First-principles data

formula	space group	case	method	remark	volume [Å³/atom]	measured
Zn4As2IBr	I-4	-	MACE-MPA-0 (machine-learned potential)	-	27.4	-
Cr3Fe3Ir2N2	Fmmm	-	r²SCAN+rVV10	doubtful: the run may have ended in a false, metastable or unconverged electronic or spin state	11.7	-
In2Ga3NAs4	R3m	-	PET-OMat-S (machine-learned potential)	-	23.2	-
Rb2AgRhH6	P-3m1	-	PET-OMAD-S (machine-learned potential)	-	15.9	-
HfIr2Zn	Fm-3m	-	MS0	-	15.0	-
ordered Hg0.8Zn0.2S	I-4m2	+0.5% uniaxial strain along [100]	Hartree-Fock	-	26.6	-
CsTl2InCl6	R3	-	DFT-HSE06	-	36.4	-
Ru	-	-	DFT-PBEsol	-	13.3	volume = 13.55 Å³/atom (diffraction)
B2PAs	P-4m2	-	PET-OMat-S (machine-learned potential)	-	12.8	-
BaCd2Ge2	Fmmm	-	DFT-HSE06	-	25.2	BaCd2Ge2 (I4/mmm): volume = 25.03 Å³/atom (298 K, diffraction)
rock-salt AgCl	Fm-3m	-1.6% uniaxial strain along [111]	DFT-r2SCAN	-	21.3	unstrained AgCl (Fm-3m): volume = 21.33 Å³/atom (diffraction)
ordered CdSe0.5Te0.5	P-4m2	-	DFT-r2SCAN	-	32.0	-